ZnSnN₂ (P4̄m2, No. 115); PET-OMAD-S (machine-learned potential); mean atomic volume 13 Å3/atom
Ge₂Si₃C₅ (P3m1, No. 156), +1.5% (0001) biaxial strain; GGA-PBEsol; mean atomic volume 11 Å3/atom
ScGaO₃ (R3c, No. 161), +1% (0001) biaxial strain; GGA-PBEsol; mean atomic volume 11 Å3/atom
HfSiC₂ (P6₃mc, No. 186), external pressure of 6 GPa; GGA-PBE; mean atomic volume 13 Å3/atom
Sr₃SnTi₂O₉ (P4/mmm, No. 123); GGA-PBEsol; mean atomic volume 13 Å3/atom
cubic SrTiO3 (Pm-3m), -3% uniaxial strain along [111]; GGA-PBEsol; mean atomic volume 12 Å3/atom [experiment: unstrained SrTiO3 (Pm-3m): volume 11.91 Å³/atom (diffraction)]
TaNbCN (P3m1, No. 156), external pressure of 5 GPa; GGA-PBE; mean atomic volume 11 Å3/atom
Ga₄N₃As (Amm2, No. 38), external pressure of 1.5 GPa; LDA; mean atomic volume 14 Å3/atom